Bi₁₂In₁₉IrO₄₈ (#148) by r2SCANh → calculated smallest direct gap 2.44 eV, calculated E_gap with SO coupling 2.13 eV, crystal density 8.06 g/cm3, energy above the convex hull of competing phases 104 meV atom⁻¹
Ba₄AsTe₂Br (#166) by DFT-HSE06 → calculated smallest direct gap 0.79 eV, calculated E_gap with SO coupling 0.75 eV
Cu₂ZnSnS₄ (#121) by r2SCANh → calculated smallest direct gap 1.06 eV, crystal density 4.61 g/cm3, energy above the convex hull of competing phases -14 meV atom⁻¹ [experiment: density 4.54 g/cm³ (kesterite, powder, measured density, not X-ray, direct density measurement)]
Ag₂WO₄ (#58) by DFT-HSE06 → calculated smallest direct gap 2.92 eV [experiment: Ag2WO4 (Fd-3m): band gap 3.21 eV (powder, diffuse reflectance)]
Zn₃Ga₇Ge₃N₁₃ (#173) by DFT-HSE06 → calculated smallest direct gap 2.69 eV, calculated E_gap with SO coupling 2.69 eV
Sr3MgGeTe2 (P4/nmm) by DFT-HSE06 → calculated smallest direct gap 0.08 eV, calculated E_gap with SO coupling 0.00 eV
ZnAl2SiAs4 (I-42m) by DFT-HSE06 → calculated smallest direct gap 1.95 eV, calculated E_gap with SO coupling 1.87 eV, crystal density 4.16 g/cm3, energy above the convex hull of competing phases 5 meV atom⁻¹
NaSi₂N₃ (#44) by DFT-HSE06 → calculated smallest direct gap 4.47 eV
K₂TaNbO₆ (#8) by DFT-HSE06 → calculated smallest direct gap 3.81 eV, calculated E_gap with SO coupling 3.51 eV [experiment: KTa0.5Nb0.5O3 (alloy): band gap 3.6 eV]
RbSrLa(PO₄)₂ (#172) by DFT-PBEsol → calculated smallest direct gap 4.71 eV
Zr₂N₂Se (#71) by DFT-HSE06 → calculated smallest direct gap 2.46 eV, calculated E_gap with SO coupling 2.44 eV, crystal density 5.40 g/cm3, energy above the convex hull of competing phases 52 meV atom⁻¹
Be₂OS (#122) by DFT-HSE06 → calculated smallest direct gap 4.75 eV